Calculated properties

* monoclinic ordered Hf₀.₅Ti₂.₅N₂O₃ (No. 8), vanadium incorporated on the Ti sublattice (site 2 of 5), 1 out of 15: hybrid DFT (HSE06) calculated largest spacing between adjacent energy levels near the Fermi level 2.506 eV, calculated energy gap between occupied and unoccupied states 2.506 eV, net magnetic moment of the simulation cell (spin only) 1 Bohr magnetons, max. atomic spin moment m_s 0.783 Bohr magnetons
* In8MgSe7 (P3m1), far pair: r2SCAN+SOC calculated largest spacing between adjacent energy levels near the Fermi level 0.202 eV, calculated energy gap between occupied and unoccupied states 0.000 eV
* rhombohedral Na₅H₄F (No. 166): r2SCAN+rVV10 calculated largest spacing between adjacent energy levels near the Fermi level 4.203 eV, calculated energy gap between occupied and unoccupied states 4.203 eV
* monoclinic VB₂F₈ (No. 12), O_F (site 3 of 3), 6.25% O-doped: HSE12s (remark: doubtful) calculated largest spacing between adjacent energy levels near the Fermi level 3.414 eV
* α-GeTe (R3m), Ti substituting for Ge, 1 in 16: hybrid DFT (HSE06) calculated largest spacing between adjacent energy levels near the Fermi level 0.781 eV, calculated energy gap between occupied and unoccupied states 0.781 eV, net magnetic moment of the simulation cell (spin only) 2 Bohr magnetons, max. atomic spin moment m_s 1.576 Bohr magnetons [experimental value: undoped GeTe (distorted rock salt, R3m): band gap = 0.6 eV]
* rhombohedral Zn₆S₅Te (No. 146), neutral Va_Zn (site 1 of 4), cell size N_atoms = 24: HISS (remark: doubtful: the moment doesn't fit the electron count, so bands are partly filled on this k-mesh) calculated largest spacing between adjacent energy levels near the Fermi level 2.273 eV, calculated energy gap between occupied and unoccupied states 0.000 eV, net magnetic moment of the simulation cell (spin only) 1 Bohr magnetons, max. atomic spin moment m_s 0.421 Bohr magnetons
* monoclinic Zn₅CdS₆ (No. 8), neutral Va_S (site 4 of 6), cell size N_atoms = 48: hybrid DFT (HSE06) calculated largest spacing between adjacent energy levels near the Fermi level 2.954 eV, calculated energy gap between occupied and unoccupied states 2.954 eV
* monoclinic ordered PbCd₃S₁.₅Se₂.₅ (No. 8): N12-SX calculated largest spacing between adjacent energy levels near the Fermi level 0.916 eV, calculated energy gap between occupied and unoccupied states 0.916 eV
* monoclinic Sn₂O₃ (No. 12): optB88-vdW calculated largest spacing between adjacent energy levels near the Fermi level 0.894 eV, calculated energy gap between occupied and unoccupied states 0.894 eV
* triclinic Cd₃Pb₄SeTe₆ (No. 2): hybrid DFT (HSE06) calculated largest spacing between adjacent energy levels near the Fermi level 0.606 eV, calculated energy gap between occupied and unoccupied states 0.606 eV
* orthorhombic Sc₂YN₃ (No. 63), As_N (next to 2 Sc and 3 Y), 1 out of 18: hybrid DFT (HSE06) calculated largest spacing between adjacent energy levels near the Fermi level 2.073 eV, calculated energy gap between occupied and unoccupied states 2.073 eV
* monoclinic AlGa₂AsSb₂ (No. 6): r2SCAN+D3(BJ)-ATM calculated largest spacing between adjacent energy levels near the Fermi level 0.396 eV, calculated energy gap between occupied and unoccupied states 0.396 eV
* trigonal OsPbBaO₆ (No. 149), neutral Pbᵢ, cell size N_atoms = 27: DD-r2SCANH (remark: doubtful) calculated largest spacing between adjacent energy levels near the Fermi level 0.974 eV, calculated energy gap between occupied and unoccupied states 0.974 eV
* orthorhombic MnCaSrSe₃ (No. 63), I_Se (6-fold site), 1 out of 18: hybrid DFT (HSE06) (remark: not the ground state) calculated largest spacing between adjacent energy levels near the Fermi level 1.890 eV, calculated energy gap between occupied and unoccupied states 0.082 eV, net magnetic moment of the simulation cell (spin only) 29 Bohr magnetons, max. atomic spin moment m_s 4.436 Bohr magnetons
* tetragonal HgCu₂O₄ (No. 88), Zn_Hg, 1 out of 4: HSEsol calculated largest spacing between adjacent energy levels near the Fermi level 1.697 eV, calculated energy gap between occupied and unoccupied states 1.697 eV
* Zn2Si2As3Sb (C2), Se substituting for Sb, 1 in 4: hybrid DFT (HSE06) calculated largest spacing between adjacent energy levels near the Fermi level 1.065 eV, calculated energy gap between occupied and unoccupied states 0.000 eV